Computed values

## AsPd₂ [Cmc2₁, no. 36]
LDA results
DOS near EF (about ±0.4 eV): 0.382 states/eV per atom

## CsLuO₈S₂ [C2/m, no. 12], +1.5% biaxial strain in the (100) plane
MACE-MPA-0+D3(BJ) (machine-learned potential) results
E(ε) − E(0): 1.407 meV atom⁻¹
average in-plane stress (tensile positive): 0.804 GPa

## CNTa₂ [P3m1, no. 156], -2% biaxial strain in the (0001) plane
r2SCAN results
perpendicular strain ε⊥ along the (0001) normal: 1.789 %

## Ba2MgBr6 [P-3m1]
WC results
ΔEf: -2.18 eV atom⁻¹

## Ba₂O₆TiZr [P4/mmm, no. 123], at 8 GPa
r2SCAN results
remark: doubtful
hole conductivity effective mass (directional harmonic mean): 1.160 m0

## β-copper(I) chloride
PBE results
remark: without LO-TO splitting
top zone-centre optical mode: 246 cm⁻¹
expt.: CuCl (F-43m): highest zone-centre phonon 166 cm⁻¹ (4.2 K, inelastic neutron scattering)

## BiGeS₄Sb [R3m, no. 160], +2% biaxial strain in the (0001) plane
rev-vdW-DF2 results
cell length a: 3.990 Å
c-axis length: 36.90 Å
density: 5.205 g cm⁻³
mean distance to the closest neighbouring atom: 2.711 Å
shortest Bi–neighbor distance in the first coordination shell: 2.767 Å
d_max from Bi to its first coordination shell: 2.935 Å

## Cl₆Tl₂W [Fm-3m, no. 225]
PBEsol results
theoretical band gap: 0.00 eV

## AlGa₂Sb₃ [Imm2, no. 44]
PBE results
volume per atom: 30.0 A^3/atom

## AsGa₆P₄Sb [Cm, no. 8]
PBEsol results
lowest q = 0 optical phonon frequency ν_opt (minus sign if imaginary): 63.62 cm⁻¹

## AlGaN₂ [P3m1, no. 156], -1% biaxial strain in the (0001) plane
PBE results
electron band mass: 0.24 m0

## YMnCo [Imma], -2% biaxial strain in the (001) plane
MACE-MPA-0 (machine-learned potential) results
volume per atom: 16.1 A^3/atom

## AlCuLa₂ [P4/mmm, no. 123], -1% uniaxial strain along [001]
vdW-DF-cx results
DOS near EF (about ±0.2 eV): 0.881 states/eV per atom
avg. Fermi velocity vF: 3.220 10⁵ m/s
E(ε) − E(0): 0.350 meV atom⁻¹
longitudinal stress in uniaxial tension (+) or compression (−): -0.412 GPa

## O₄SiSn [F-43m, no. 216]
WC results
theoretical band gap: 2.92 eV

## 27R-silicon carbide
PET-OMat-S (machine-learned potential) results
volume per atom: 10.5 A^3/atom
expt.: volume 10.34 Å³/atom (27-layer polytype, diffraction)

## PdPtSi₂ [Pmn2₁, no. 31], +2.4% biaxial strain in the (100) plane, other dimensions held
PBE results
DOS near EF (about ±0.2 eV): 0.271 states/eV per atom
E(ε) − E(0): 19.07 meV atom⁻¹
average in-plane stress (tensile positive): 7.510 GPa